Formula, Symmetry, observed, Method, V/N [Å³/atom]
Ba4ScSbTa2O12, P4/mmm, -, PBEsol, 14.3
ordered Hf0.25Zr0.75O2, "C2/m, #12", -, PBE, 13.0
Ga2AlAs3, "P3m1, #156", -, PET-MAD-S 1.6 (machine-learned potential), 22.8
ordered Al0.5Ga1.5O3, "Cm, #8", -, PET-OMAD-S+D3(BJ) (machine-learned potential), 10.1
YInP2, R-3m, -, PET-OMat-S (machine-learned potential), 22.1
fluorite MgF2, -, MgF2 (P42/mnm): volume 10.88 Å³/atom (diffraction), PW91, 10.3
Au2As3, C2/m, -, r²SCAN, 22.5
Sc2YAlSi4O14, C2, -, PBE, 11.7
B1 ZnS, -, "ZnS (8-layer polytype, P63mc): volume 19.71 Å³/atom (diffraction)", PET-OMAD-S (machine-learned potential), 15.8
MnCoSi, "Pnma, #62", volume 12.34 Å³/atom (diffraction), LDA, 10.9
α-AgGaO2, "R-3m, #166", "AgGaO2 (Pna21): volume 13.59 Å³/atom (293 K, diffraction)", SevenNet-0 (machine-learned potential), 12.6
Ga2AlAsSb2, "P3m1, #156", -, PBEsol, 26.8
Bi2Sb4Se6Te3, C2/m, -, PBE+D3(BJ), 28.6
C49 TiSi2, "Cmcm, #63", TiSi2 (Fddd): volume 14.14 Å³/atom (diffraction), PBE, 14.3
ordered Zr0.5Ti0.5WC2, "C2/m, #12", -, PBE, 11.0
HfIr3Rh3As4, "Amm2, #38", -, PBE, 15.9
sulvanite-type Cu3VSe4, -, -, PET-OMat-S (machine-learned potential), 22.2
ordered W0.5Mo0.5Te2, "Pmn21, #31", -, PBE+D3(BJ), 24.3
InGaN2, Pmc21, -, MACE-MPA-0 (machine-learned potential), 13.7
C3Si3N8, "Pm, #6", -, r²SCAN, 8.3
Cd2SiO4, "Pbam, #55", -, LDA, 10.4
GeSi3C3Sn, "Cm, #8", -, PET-MAD-S 1.6 (machine-learned potential), 13.8
In3AsSb2, "P3m1, #156", -, PBEsol, 32.5
fcc Ir, Fm-3m, volume 14.15 Å³/atom (diffraction), LAK, 14.6